DFT results

Ba2MgAu6Al, (11-20)-cut slab, ~10 Å thick, indexed on the ordered crystal's axes, outermost Au replaced by Ag / PBEsol / electronic DOS in a window of about ±0.2 eV centered on the Fermi energy 0.466 states/eV per atom
PbTi2O5(100) surface (space group Pmmn), thickness t = 3.7 Å / HSE12s / EA 2.32 eV
NbOCl2Br (space group C2), neutral vacant niobium site, 30-atom simulation cell / r2SCAN+D3(BJ) / net μ_spin per cell 1 μB / maximum local spin moment 0.446 μB
TiV5Ag8 (space group Amm2) / r²SCAN (remark: doubtful) / mean interatomic distance between vanadium and its 14 nearest neighbouring atoms 2.954 Å
RbCuTe3(001) surface (space group C2/c), thickness t = 11.5 Å / r²SCAN / electronic DOS in a window of about ±0.2 eV centered on the Fermi energy 0.389 states/eV per atom
lutetium orthoniobate (LuNbO4) (space group C2/m), (001) surface, thickness t = 20.2 Å / HSE06 / E_surf 1.06 J/m2
LaZr8 (space group I4/mmm), neutral vacant zirconium site (next to 2 La and 10 Zr), 27-atom simulation cell / r²SCAN / electronic DOS in a window of about ±0.4 eV centered on the Fermi energy 1.267 states/eV per atom
AuCoS2 (space group P2/c) / HISS+SOC / calculated widest gap in the density of states around E_F 0.869 eV / calculated ε(lowest unoccupied) − ε(highest occupied) 0.869 eV
CuAuSn (space group F-43m) / HSE06 / electronic DOS in a window of about ±0.2 eV centered on the Fermi energy 0.286 states/eV per atom / average Fermi velocity 14.47 10⁵ m/s
InGaZnO4 (space group R3m) / TPSSh / calculated widest gap in the density of states around E_F 2.322 eV / calculated ε(lowest unoccupied) − ε(highest occupied) 2.322 eV [observed: InGaZnO4 (R-3m): band gap = 3.27 eV (powder, optical gap)]
Zr4Ag(101) surface (space group I4/m), thickness t = 7.1 Å / BEEF-vdW (remark: doubtful: it includes the strain energy of another functional's geometry) / E_surf 1.86 J/m2
MgCd7Se4Te4 (space group P3m1), long dopant–dopant distance / SCAN+rVV10 (remark: doubtful: it includes the strain energy of another functional's geometry) / energy of the pair relative to the two isolated defects -0.263 eV
HfPd4In3 (space group I4/mmm), neutral vacant palladium site, 32-atom simulation cell / PBEsol / electronic DOS in a window of about ±0.4 eV centered on the Fermi energy 0.340 states/eV per atom
sodium orthogermanate (Na4GeO4) (space group P-1), hydrogen at the oxygen position (site 2 of 4), 1 of 16 replaced / r²SCAN / ΔE_sub 5.69 eV
YCo2In (space group Pmma), Al substituting for In, 1 in 8 / HSE06 (remark: doubtful: it includes the strain energy of another functional's geometry) / ΔE_sub 0.09 eV
Sc4FeCo3 (space group I4/mmm), (100) surface, 6.5 Å film / HISS / total magnetic moment per atom 0.38 μ_B/atom